Formula & Symmetry & System & Theory & Remark & Result & experiment \\
\hline
GaSb (gallium(III) antimonide) & - & lattice fixed to that of GaBi & PET-OMAD-S (machine-learned potential) & - & Voigt–Reuss–Hill shear modulus 24.62 GPa; aggregate Young's modulus Y (VRH) 57.94 GPa; elastic constant C$_{11}$ 53.61 GPa; elastic constant C$_{12}$ 17.97 GPa; elastic constant C$_{44}$ 30.58 GPa; Poisson's ratio from the Hill-averaged bulk and shear moduli 0.176 & unstrained GaSb (F-43m): C12 40.33 GPa (single crystal, 293 K, ultrasonic), C44 43.3 GPa (single crystal, 298 K, adiabatic), Poisson's ratio 0.248 (isotropic average of measured elastic constants); unstrained GaSb (cubic, F-43m): C11 88.5 GPa (298 K); unstrained GaSb (sphalerite, F-43m): Young's modulus 76 GPa; unstrained GaSb (zincblende, F-43m): shear modulus 35.4 GPa (isotropic polycrystal average) \\
Cu3Au-type ScIr$_{3}$ & - & - & DFT (r2SCAN) & - & electronic density of states near the Fermi level (within about 0.2 eV) 0.980 states/eV per atom; avg. Fermi velocity v$_{F}$ 4.218 10⁵ m/s & - \\
NbWS$_{3}$Se & P3m1 & - & PBE+D3(BJ) & - & ΔE$_{f}$ -1.0 eV atom⁻¹ & - \\
WRuO$_{4}$ & P-42$_{1}$m & ε$_{biax}$ = +3% in the (001) plane & DFT-PBEsol & doubtful & elastic strain energy 26.14 meV per atom & - \\
GeSiO$_{4}$ & C2 & ε$_{biax}$ = +1.5% in the (001) plane & PET-MAD-S 1.6 (machine-learned potential) & - & atomic volume 16 Å^3/atom & - \\
BaHg$_{2}$Si$_{2}$Se$_{7}$ & Pc & ε$_{biax}$ = +1% in the (001) plane & HSE06@PBE & - & calculated bandgap 1.9 eV & - \\
Sb$_{2}$PI & P3m1 & at a pressure of 4.5 GPa & r2SCAN+D3(BJ) & - & electronic density of states near the Fermi level (within about 0.4 eV) 0.371 states/eV per atom & - \\
K$_{2}$AgGaCl$_{6}$ & Fm-3m & ε$_{biax}$ = -1% in the (111) plane & HSE06@PBE & - & calculated bandgap 2.0 eV & - \\
Hf$_{3}$Zr$_{4}$C$_{2}$N$_{5}$ & I4mm & ε$_{biax}$ = +1.6% in the (001) plane & DFT-PBE & - & calculated bandgap 0.0 eV & - \\
GaAlN$_{2}$ & Pmn2$_{1}$ & - & PET-OMat-S (machine-learned potential) & - & atomic volume 11 Å^3/atom & - \\
ZnTe (zinc telluride) & P6$_{3}$/mmc & lattice fixed to that of MnTe & DFT (LDA) & - & electronic density of states near the Fermi level (within about 0.2 eV) 0.287 states/eV per atom; avg. Fermi velocity v$_{F}$ 5.049 10⁵ m/s & - \\
MgHgAs$_{2}$O$_{7}$ & C2 & - & mBJ & - & conduction-band effective mass 0.43 m₀ & - \\
trigonal antimony(III) iodide & - & at a pressure of 2 GPa & PBE+D3(BJ) & - & low-frequency dielectric constant 18 & SbI3 (R-3) at ambient pressure: static permittivity 9.1 (293 K, at 375 MHz) \\
Ga3AlO6 & R-3 & - & DFT-PBE & doubtful: it includes the strain energy of another functional's geometry & ΔE$_{f}$ -2.1 eV atom⁻¹ & - \\
AlB$_{3}$N$_{2}$As$_{2}$ & Pmm2 & at a pressure of 4 GPa & rev-vdW-DF2 & - & atomic volume 13 Å^3/atom & - \\
rock-salt indium mononitride & - & ε$_{biax}$ = +1.5% in the (001) plane & SevenNet-0 (machine-learned potential) & - & atomic volume 13 Å^3/atom & unstrained InN (P63mc): volume 15.39 Å³/atom (diffraction) \\
Ag$_{2}$ZnIn$_{2}$S$_{5}$ & P3m1 & ε$_{biax}$ = +3% in the (0001) plane & PBE+D3(BJ) & - & electronic density of states near the Fermi level (within about 0.4 eV) 0.338 states/eV per atom; elastic strain energy 9.766 meV per atom; half-trace of the in-plane stress tensor (compression negative) 2.033 GPa & - \\
TaNbAsP & Cm & uniaxial strain ∥ [010]: -2.4% & DFT (r2SCAN) & - & a-axis length 12.18 Å; unit-cell edge length b 3.311 Å; lattice parameter c 10.25 Å; crystallographic density D$_{x}$ 9.544 g/cm3; average nearest-neighbor distance 2.551 Å; shortest bond length from P to its first coordination sphere 2.526 Å & - \\
TiRu$_{2}$Al & P4/mmm & uniaxial strain ∥ [001]: +3%, transverse dimensions constant & SevenNet-0 (machine-learned potential) & - & frequency of the lowest Γ-point optical mode (negative values denote imaginary frequencies) 97.58 cm^-1 & - \\
CdInS$_{2}$Br & C2/m & - & DFT-PBE & - & bulk modulus K 37 GPa & - \\
Co$_{2}$Al$_{5}$ & P6$_{3}$/mmc & - & DFT-PBEsol & - & electronic density of states near the Fermi level (within about 0.4 eV) 0.274 states/eV per atom & - \\
NaLaHf2O6 & Amm2 & - & SevenNet-0 (machine-learned potential) & - & ΔE$_{f}$ -3.3 eV atom⁻¹ & - \\
In$_{3}$Al$_{3}$P$_{4}$As$_{2}$ & Cm & - & HSE06@PBE & - & calculated lowest direct bandgap 2.183 eV & - \\
NaSnP & P63mc & +3% biaxial strain in the (10-10) plane & RPBE & - & conduction-band effective mass 0.28 m₀ & - \\